DFT results

VRuCoIn [P4mm]
functional: PET-OMat-S (machine-learned potential)
second-order elastic constant C44: 81.39 GPa
isotropic Poisson ratio (VRH): 0.307
longitudinal sound speed in the polycrystalline material: 5.342 km/s
polycrystalline transverse sound velocity: 2.818 km/s
θ_D from the mean sound velocity: 384.3 K

Co7Al [Fm-3m]
functional: v2-sregTM
net magnetic moment μ: 1.32 μB/atom

Hf4GaSe8 [F-43m]
functional: r2SCAN meta-GGA
atomic volume: 24.1 Å^3/atom

C7H9NO6S [P-1]
functional: r2SCAN+D3(BJ)
atomic volume: 9.2 Å^3/atom
experiment: volume = 9.66 Å³/atom (293 K, diffraction)

tungstia [P-42_1m], under biaxial strain of +1.5% in the (110) plane, other dimensions fixed
functional: DFT (PBEsol)
energy relative to the unstrained structure: 6.595 meV atom⁻¹
avg. in-plane stress (+ = tension): 5.173 GPa

willemite-II Si3N4 [I-43d], +0.5% biaxial strain in the (001) plane
functional: DFT (PBEsol)
lowest zone-center optical phonon frequency (negative if imaginary): 271.5 cm⁻¹
average high-frequency dielectric constant: 4.742
zero-frequency electronic refractive index (directional average): 2.178
signed birefringence (n_ε − n_ω): -0.004
experiment: unstrained Si3N4 (amorphous): electronic permittivity = 3.8, refractive index = 2.05

Au2CoGeS4 [Pmn2_1], NSP calculation
functional: SCAN+rVV10
remark: doubtful: it includes the strain energy of another functional's geometry
ΔE vs. the FM-initialized calculation: 858.1 meV per Co atom

Bi2Ge2S7 [C2/m]
functional: HSE06 hybrid DFT
onset energy of strong light absorption (abs. coeff. 10/μm): 1.958 eV
power reflection coefficient at 589 nm: 32.19 %
refractive index at a wavelength of 589 nm: 3.500
k at 589 nm: 0.630
refractive index at a wavelength of 193 nm: 1.658
k at 193 nm: 1.705

CsRb3Cd4O2S4 [P1]
functional: SevenNet-l3i5 (machine-learned potential)
Hill shear modulus: 11.71 GPa
Hill-averaged Young's modulus: 30.11 GPa
isotropic Poisson ratio (VRH): 0.285
longitudinal sound speed in the polycrystalline material: 2.981 km/s
polycrystalline transverse sound velocity: 1.635 km/s
θ_D from the mean sound velocity: 180.8 K

TiCu2Zn [P4/mmm]
functional: BEEF-vdW
remark: doubtful: it relaxed to a cell whose proportions differ from the given one's by over 8%
formation energy from the elements: -0.07 eV atom⁻¹

chromous oxide [P4_2/mmc]
functional: DFT (PBEsol)
remark: not the ground state
atomic volume: 11.2 Å^3/atom

Pt6Co5Si [Cmmm]
functional: PET-OMat-S (machine-learned potential)
bulk modulus: 188 GPa

Zn4Hg3Se3Te4 [R3m], under biaxial strain of +2% in the (0001) plane, other dimensions fixed
functional: Stillinger-Weber (force field)
energy relative to the unstrained structure: 7.662 meV atom⁻¹
avg. in-plane stress (+ = tension): 2.137 GPa

SrNiSO6 [P312], (0001) in-plane biaxial strain of -0.5%
functional: r2SCAN meta-GGA
m_h* (harmonic average over directions): 2.524 m0
energy relative to the unstrained structure: 0.732 meV atom⁻¹
avg. in-plane stress (+ = tension): -1.694 GPa

Nd2MnO4 [I4/mmm]
functional: r2SCAN meta-GGA
formation energy from the elements: -3.05 eV atom⁻¹

CoRhAs2 [Pmn2_1]
functional: PET-OMat-S (machine-learned potential)
θ_D from the mean sound velocity: 356.1 K